First-principles data

At the PBEsol level, Ge2Pt3 (Cmcm) shows a magnetic moment of 0.00 μB per atom.
According to r2SCAN+U, IMnO2Sr (Cmcm) has a magnetic moment of 0.00 μB per atom.
According to r2SCAN+rVV10, Cu3La2Zn2 (Cmcm) has a magnetic moment of 0.00 μB per atom.
According to r2SCAN+rVV10, NTaZr (P4/nmm) has a magnetic moment of 0.00 μB per atom.
According to r2SCAN+rVV10, Al3Fe (P4_2/mnm) has a magnetic moment of 0.00 μB per atom.
According to r2SCAN, CaN4Ta2 (Cmcm) has a magnetic moment of 0.00 μB per atom.
At the r2SCAN level, InSb3F18 (P-3c1) shows a magnetic moment of 0.00 μB per atom.
At the HSE06 level, Ga6La4O15 (Ima2) shows a magnetic moment of 0.00 μB per atom.
At the r2SCAN+rVV10 level, HoAuS2 (P3m1) (remark: 4f moments left out) shows a magnetic moment of 0.00 μB per atom.
According to r2SCAN+U, Ca15Cu16O32V (Fmm2) (remark: the magnetic order is undecided) has a magnetic moment of 0.03 μB per atom.
According to r2SCAN, N4Zr5 (I4/m) has a magnetic moment of 0.00 μB per atom.
At the r2SCAN level, TmCu4Be (R3m) (remark: 4f moments left out) shows a magnetic moment of 0.00 μB per atom.
According to r2SCAN+rVV10, Cu2SnSe2S (Cc) has a magnetic moment of 0.00 μB per atom.
At the r2SCAN level, MnFe4Si3 (Amm2) shows a magnetic moment of 1.36 μB per atom. Experimentally, MnFe4Si3 (alloy, P63/mcm) has a saturation moment per atom of 0.9523 μB (20 K, vibrating-sample magnetometry).
At the HSE06+D3 level, SSb2Te2 (R-3m) shows a magnetic moment of 0.00 μB per atom.
At the r2SCAN+rVV10 level, STeTl (P1) shows a magnetic moment of 0.00 μB per atom.
At the r2SCAN level, CaTi2Bi2O (P4/mmm) shows a magnetic moment of 0.00 μB per atom.
At the r2SCAN+rVV10 level, Sr3CdO (P4/mmm) shows a magnetic moment of 0.00 μB per atom.
At the r2SCAN level, B2Pd7Sr3 (R-3m) shows a magnetic moment of 0.00 μB per atom.
At the r2SCAN level, Pt5Tm (Cmmm) (remark: 4f moments left out) shows a magnetic moment of 0.00 μB per atom.
At the r2SCAN+rVV10 level, CsO3P (P2_1/c) shows a magnetic moment of 0.00 μB per atom.
At the r2SCAN level, IrBe4Al (F-43m) shows a magnetic moment of 0.00 μB per atom.
According to r2SCAN, Al4C5Zr2 (R-3m) has a magnetic moment of 0.00 μB per atom.
According to r2SCAN, Cd2GdSn (I4/mmm) has a magnetic moment of 0.00 μB per atom.